Calculated properties

Task: estimate the DFT-r2SCAN result for Zr2TiAl (Fm-3m).
Answer: optical reflectivity R at 450 nm 52 %, optical reflectivity R at 550 nm 52 %, optical reflectivity R at 633 nm 49 % and optical reflectivity R at 650 nm 49 %

Task: estimate the r²SCAN+rVV10 result for BaSrSb2 (#8).
Answer: unsigned quadrupole coupling constant (QCC) of Sr 18.2 MHz and maximum strontium nuclear quadrupole resonance (NQR) frequency 2.98 MHz

As measured, InSe (P63/mmc) has a band gap of 1.34 eV (12 K, photoluminescence).
Q: What does GW (G0W0@r²SCAN) give for β-indium monoselenide?
A: The calculated band gap is 1.46 eV.

Q: What does DFT-r2SCAN give for GdPdSn (Pnma)?
A: The unsigned quadrupole coupling constant (QCC) of Pd is 73.7 MHz, the maximum palladium nuclear quadrupole resonance (NQR) frequency is 21.5 MHz, the main component Vzz of the EFG tensor at Sn is 11.0 ×10²¹ V/m² and the Sn-site field-gradient asymmetry parameter is 0.02.

Q: What does r²SCAN+rVV10 give for Cs3TlNp3Se8 (#166)?
A: The average Bader volume of Cs is 39.0 Å3, the average Bader volume of Tl is 25.6 Å3, the average Bader volume of Np is 21.3 Å3 and the average Bader volume of Se is 37.5 Å3.

Q: What does r²SCAN+rVV10 give for C11H13N5O6 (#2)?
A: The average Bader volume of C is 9.6 Å3, the average Bader volume of H is 5.1 Å3, the average Bader volume of O is 16.6 Å3 and the average Bader volume of N is 10.2 Å3.

Task: estimate the DFT-r2SCAN result for Hf4InSnB2 (P-6m2).
Answer: imaginary part of the interband dielectric function at 3 eV 13 and imaginary part of the interband dielectric function at 5 eV 9.4

Q: What does DFT-r2SCAN give for CaZr4S8 (#166)?
A: The NN Zr–S separation is 2.57 Å and the NN Ca–S separation is 2.80 Å.

Task: estimate the r²SCAN+rVV10 result for Li2YCl5 (#63).
Answer: average electron effective mass 2.00 m0

Task: estimate the DFT-r2SCAN result for Hf4FeRh3 (#123).
Answer: electronic density of states N(EF) with SO coupling 0.61 per eV per atom and SOC-corrected cohesive energy 6.28 eV/atom

Task: estimate the DFT-HSE06 result for CsCrP2O7 (#14).
Answer: max abs(m) in Cr atomic spheres 2.45 μB

Q: What does DFT-r2SCAN give for In2GeS4 (C2/m)?
A: The electron occupation of the 5s subshell per indium atom is 0.9, the occupied In 5s band center relative to the valence band maximum is -6.51 eV, the electron occupation of the 5p subshell per indium atom is 1.5, the electron occupation of the 4s subshell per germanium atom is 1.9, the occupied Ge 4s band center relative to the valence band maximum is -6.56 eV and the electron occupation of the 4p subshell per germanium atom is 1.7.

Task: estimate the DFT-r2SCAN result for Sc6Zn5 (Immm).
Answer: electron occupation of the 3d subshell per scandium atom 2.1, normalized first moment of the occupied Sc 3d projected density of states about EF -1.44 eV, electron occupation of the 3d subshell per zinc atom 9.9 and normalized first moment of the occupied Zn 3d projected density of states about EF -7.25 eV

Task: estimate the r²SCAN+rVV10 result for K3SnCl6 (#148).
Answer: NN Sn–Cl separation 2.46 Å and NN K–Cl separation 3.02 Å

Task: estimate the DFT-r2SCAN result for Y3GaO (#221).
Answer: optical reflectivity R at 450 nm 56 %, optical reflectivity R at 550 nm 57 %, optical reflectivity R at 633 nm 70 % and optical reflectivity R at 650 nm 69 %

Q: What does DFT-r2SCAN give for C14 NdOs2?
A: The average Bader volume of Nd is 17.0 Å3 and the average Bader volume of Os is 19.6 Å3.

Task: estimate the r²SCAN+SOC result for antiperovskite Cr3AsN.
Answer: MAE density -0.60 MJ/m³, magnetic anisotropy ΔE -0.074 meV per magnetic atom and net spin magnetization 0.20 T

Task: estimate the r²SCAN+rVV10 result for Ca2Cu (Pnma).
Answer: average Bader volume of Ca 23.3 Å3 and average Bader volume of Cu 38.2 Å3

Task: estimate the DFT-r2SCAN result for BaMg13 (Fm-3c).
Answer: real permittivity ε′ at 633 nm -25 and dielectric loss factor ε″ at 633 nm wavelength 16

Q: What does r²SCAN+rVV10 shifted to the HSE06 gap give for GdInI (P-3m1)?
A: The calculated E_onset − Eg is 0.29 eV, the direct absorption onset at α = 10 μm⁻¹ is 1.18 eV, the direct optical absorption coefficient α at λ = 589 nm is 47 per μm and the maximum theoretical PV efficiency for a 0.5-micrometer-thick absorber (direct absorption only) is 1.0 %.

Task: estimate the DFT-r2SCAN result for Na2Cd2F7 (Cmmm).
Answer: mean atomic volume 14.3 A^3/atom

Q: What does r²SCAN+U+rVV10 give for MgV8O20 (#6)?
A: The electron occupation of the 3d subshell per vanadium atom is 2.9, the normalized first moment of the occupied V 3d projected density of states about EF is -5.19 eV, the electron occupation of the 2p subshell per oxygen atom is 4.8 and the normalized first moment of the occupied O 2p projected density of states about EF is -4.55 eV.

Q: What does r²SCAN+rVV10 give for Ag2CuSbTe4 (I-42m)?
A: The electron occupation of the 4d subshell per silver atom is 9.9, the normalized first moment of the occupied Ag 4d projected density of states about EF is -4.31 eV, the electron occupation of the 3d subshell per copper atom is 9.8, the normalized first moment of the occupied Cu 3d projected density of states about EF is -2.62 eV, the electron occupation of the 5s subshell per antimony atom is 1.7 and the normalized first moment of the occupied Sb 5s projected density of states about EF is -10.27 eV.

Task: estimate the DFT-r2SCAN result for C15 CaPd2 (Fd-3m).
Answer: shear modulus G 39.6 GPa, Young modulus 106 GPa, Poisson's ratio 0.33, theoretical density 7.45 g cm⁻³, inverse volume compressibility 105 GPa and AU 0.33